Calculated properties

Q: What does PBE0 give for bytízite (Cu3SbSe3)?
A: The volume per atom is 21.2 Å3/atom.
Experiment gives it a volume of 20.70 Å³/atom (diffraction).

Q: What does B3LYP give for xenotime-type LuO4P?
A: The c33 is 382 GPa, the c44 is 80.9 GPa and the c66 is 24.6 GPa.
In experiments on LuO4P (I41/amd), the C33 is 382 GPa (Brillouin scattering), the C44 is 84.6 GPa (Brillouin scattering) and the C66 is 21.7 GPa (Brillouin scattering).

Task: estimate the B3LYP result for defect chalcopyrite Ga2S4Zn (I-4, #82).
Answer: theoretical band gap E_g 3.51 eV

Q: What does revTPSS give for zinc blende CdS?
A: The a is 5.898 Å.
Experiment gives it a = 5.832 Å (cubic, 300 K).

Q: What does r²SCAN+rVV10 give for monoclinic EuO4P?
A: The atomisation energy per atom is 5.93 eV atom⁻¹.

Q: What does vdW-DF2 give for NaCl (sodium chloride)?
A: The bulk modulus B_0 is 27 GPa.
In the lab, it shows a bulk modulus of 23.8 GPa (adiabatic).

Q: What does r²SCAN+D3 give for K2Si2O5 (Cc)?
A: The formation enthalpy is -2.77 eV atom⁻¹.
In experiments on K2Si2O5 (Cc), the formation enthalpy is -2508.7 kJ/mol (monoclinic, 298 K).

Task: estimate the BLYP result for B2 HoRh.
Answer: formation enthalpy -0.99 eV atom⁻¹
In the lab, HoRh (Pm-3m) shows a formation enthalpy of -174 kJ/mol, or -0.904 eV/atom (298 K, high temperature calorimetry).

Task: estimate the vdW-DF-cx result for alunite (Al3H6KO14S2).
Answer: a 7.019 Å and c 17.108 Å
When it is measured, a = 6.96, c = 17.35 Å (alunite).

Task: estimate the PBE+D3 result for C15 Co2Hf (Fd-3m, #227).
Answer: net magnetic moment μ 0.32 μB/atom

Q: What does DFT (PBEsol) give for CeRhAs (Pnma)?
A: The formation enthalpy is -1.11 eV atom⁻¹.

Task: estimate the r²SCAN+D3 result for body-centered cubic V.
Answer: spin moment per V atom 0.00 μB

Task: estimate the BLYP result for alpha-MnO4S.
Answer: spin moment per Mn atom 4.12 μB
When MnO4S (Cmcm) is measured, the ordered moment is 4.8 μB (orthorhombic, for Mn, 4.2 K).

Q: What does PBEsol with ACBN0's U's give for triclinic O11Pb2Se2V2 (P-1, #2) (r²SCAN-relaxed geometry)?
A: The theoretical band gap E_g is 2.22 eV.
Measurements on O11Pb2Se2V2 (triclinic) find a band gap of 2.39 eV.

Task: estimate the DD-r²SCANH result for orthorhombic Ba2YGaTe5 (barium yttrium gallium telluride) (Cmc21, #36) (geometry: r2SCAN-rVV10).
Answer: theoretical smallest direct gap 1.32 eV
Measurements on Ba2YGaTe5 (Cmc21) find a band gap of 1.08 eV (powder, diffuse reflectance).

Task: estimate the HSE06+D3 result for triclinic K2Mo2O7 (potassium molybdenum oxide) (P-1, #2).
Answer: theoretical smallest direct gap 5.01 eV